Crystal; Symmetry; Functional; Remark; Compression modulus [GPa]; measured
triclinic Ge3PO4F3; P1; SevenNet-0 (machine-learned potential); -; 10; -
monoclinic SrNb2O6 (strontium metaniobate); C2/m; PBEsol; -; 95; -
CaLaIn4; Imm2; PET-MAD-S 1.6 (machine-learned potential); -; 53; -
Ti3AlC; Pm-3m; PBEsol; -; 164; bulk modulus = 140.4 GPa (powder)
cubic Li2MgGa; Fm-3m; HSE06; -; 34; -
tetragonal GaIn4P2As3; I-4m2; PET-MAD-S 1.6 (machine-learned potential); -; 61; -
In5GaP6; P31m; PET-MAD-S 1.6 (machine-learned potential); -; 67; -
tetragonal ScZr2Mg; I-4m2; PET-OMAD-S (machine-learned potential); -; 74; -
monoclinic Sr2SnS3; C2/c; PET-OMAD-S (machine-learned potential); -; 49; -
tetragonal ordered BeS0.5Se0.5; I-42d; PET-OMAD-S (machine-learned potential); -; 84; -
rhombohedral Rb2K2HgP2; R-3m; PET-MAD-S 1.6+D3(BJ) (machine-learned potential); -; 18; -
orthorhombic HfSi2GeO8; Cmm2; PBEsol; -; 248; -
trigonal ZrPtS3Te; P3m1; rVV10; -; 41; -
Ti4Rh3Au5; C2/m; PBEsol; -; 189; -
Ga4PAs2Sb; P-4m2; PBEsol; -; 67; -
tetragonal RbNaMg2As2; P4mm; HSE06; -; 22; -
monoclinic BiSbAlS4I; Cm; HSE06+D3(BJ); -; 38; -
rhombohedral GeNb3C3Sn; R3m; PET-OMAD-S (machine-learned potential); -; 147; -
rhombohedral ordered AlP0.8Sb0.2; R3m; PBEsol; -; 77; -
Cu3NbSeTe3; R3m; PET-OMAD-S (machine-learned potential); -; 35; -
cubic La3AlC; Pm-3m; PBEsol; -; 60; -
monoclinic SnPb3Ge2Si2; C2; PET-OMAD-S (machine-learned potential); -; 46; -
L12 titanium trialuminide; Pm-3m; PBEsol; -; 112; TiAl3 (I4/mmm): bulk modulus = 97 GPa (ultrasonic pulse echo)
triclinic Ga2Sb2TeS3Se2; P1; MACE-MPA-0 (machine-learned potential); -; 13; -
FeGa; P6/mmm; HISS; doubtful; 93; -
hexagonal LaPt4Pd; P-6m2; PET-MAD-S 1.6 (machine-learned potential); -; 165; -
orthorhombic VRh; Cmmm; PET-OMAD-S (machine-learned potential); -; 240; -
rock-salt yttrium monosulfide; -; PBEsol; -; 104; bulk modulus = 96.95 GPa
rhombohedral PbCd5Se6; R3; SevenNet-0 (machine-learned potential); -; 39; -
Ir2CuNi; I-4m2; PBEsol; -; 293; -
tetragonal MnPt5; P4/mmm; PBEsol; not the ground state; 244; -
orthorhombic Zr3NbTi4Ge4; Amm2; PBEsol; -; 144; -